hydrophilite (CaCl2), Sb-on-Ca substitution, 25% Sb by DFT-r2SCAN → M_tot per cell 1 Bohr magnetons, largest local magnetic moment (spin contribution) 0.398 Bohr magnetons
orthorhombic GeS (space group Pnma), sheet, 2 layers by HSE06@PBE → E_vac − E_CBM 3.19 eV [experimental value: GeS (Pnma): electron affinity = 4.11 eV (photoemission ionisation energy minus band gap)]
TaNbRu2 (space group No. 123) by DFT-r2SCAN (remark: doubtful) → avg. Fermi velocity v_F 3.965 10⁵ m/s
TaNbO5 (space group No. 12), neutral Ta-site vacancy, 28-atom cell, from the pure elements by DFT-PBE (remark: doubtful) → formation energy 17.17 eV
(110) AlN surface (space group No. 225), 7.2 Å film by SevenNet-l3i5 (machine-learned potential) → surface formation energy 3.14 J m-2
(11-20) HgZnTe2 surface (space group No. 160), 8.9 Å film by r²SCAN+D4 → valence band maximum below the vacuum level 5.33 eV
ZnGa2S4 (space group No. 121) by DFT-PBEsol → formation energy -0.75 eV per atom
AgHF2 (space group No. 166) by DFT-PBEsol → lattice constant a 3.687 angstrom, cell parameter along the c axis 14.08 angstrom, density ρ 4.415 g/cm3, avg. NN distance r_NN 1.470 angstrom, average distance from Ag to its 6 nearest neighbors 2.444 angstrom
(110) Ru2PtNi surface (space group No. 47), 6.5 Å film by MACE-MPA-0 (machine-learned potential) → surface formation energy 1.92 J m-2
CuS2 (space group Pa-3), (001) surface, 11.6 Å film by DFT-PBE → avg. NN distance r_NN 2.166 angstrom, film thickness measured between the outermost atomic centers 9.959 angstrom, min. internuclear distance 2.034 angstrom
InGa2AlP4 (space group Amm2), neutral Al-on-In antisite, 32-atom cell, from the pure elements by MACE-MPA-0 (machine-learned potential) → formation energy -1.01 eV
(100) In2GaNAs2 surface (space group No. 44), 5.8 Å film by PET-OMAD-S (machine-learned potential) → surface formation energy 0.51 J m-2
Bi3SbTe6 (space group No. 6), 2D slab, 1 layer by PBEsol+D3(BJ) → valence band maximum below the vacuum level 5.27 eV
Sn2GeSe6, 2D slab by PBE+D3(BJ) → valence band maximum below the vacuum level 5.87 eV
CaSn3S4 (space group No. 221) by DFT-PBEsol → Hill-averaged shear modulus G_H 32.06 GPa, VRH Young's modulus 81.96 GPa, elastic stiffness coefficient c11 149.1 GPa, elastic stiffness coefficient c12 17.82 GPa, elastic stiffness coefficient c44 18.96 GPa, highest Γ-point phonon frequency of the simulation cell 218.2 cm⁻¹
(100) WMoSi4 surface (space group No. 12), 8.1 Å film by DFT-PBE → D(E) averaged from about 0.2 eV below to about 0.2 eV above E_F 0.543 states/eV per atom